Simulation summary

Calculations on YIrAl [P-62m] with r2SCAN yield a volume of 19.1 Å³/atom.

Calculations on D022 Ni3V (biaxially strained by +0.75% in the (001) plane) with TM yield a volume of 10.9 Å³/atom. Experimentally, unstrained Ni3V (I4/mmm) has a volume of 11.31 Å³/atom (diffraction).

Calculations on CuO [R3m] with PET-OMAD-S (machine-learned potential) yield a volume of 11.0 Å³/atom. As measured, CuO (C2/c) has a volume of 10.11 Å³/atom (diffraction).

Calculations on monoclinic Th3S3H3IBr2 [Cm, No. 8] with r2SCAN+D3(BJ) yield a volume of 24.0 Å³/atom.

Calculations on orthorhombic copper zinc arsenide (CuZnAs) [Cmcm, No. 63] with rVV10 yield a volume of 17.1 Å³/atom.

Calculations on tetragonal intermetallic BaAg2Pb2 [I4/mmm, No. 139] with rev-vdW-DF2 yield a volume of 30.4 Å³/atom.

With HSE06, we obtain for tetragonal intermetallic FeBe3 [P4/mmm, No. 123] (remark: not the ground state; doubtful: it relaxed to a cell whose proportions differ from the given one's by over 8%) a volume of 8.8 Å³/atom.

Calculations on Sr2Sc2O5 [P4/mmm] with HSE06 yield a volume of 14.5 Å³/atom.